First-principles data

zinc telluride (ZnTe), biaxially strained by +0.5% in the (111) plane by HSE06@PBE => calculated energy gap 2.14 eV; vs expt.: unstrained ZnTe (F-43m): band gap 2.39 eV (2 K)
rock-salt barium selenide, at a pressure of 6 GPa by WC => mh* (harmonic average over directions) 0.418 m_e
ScNiBi (F-43m), on the lattice of YNiBi by DFT (PBEsol) => net magnetization 0.00 μ_B/atom
thallium indium disulfide-II (No. 166) by GW (G0W0@PBE) => calculated energy gap 1.01 eV; vs expt.: TlInS2 (monoclinic layered, C2/c): band gap 2.23 eV (300 K, optical measurements)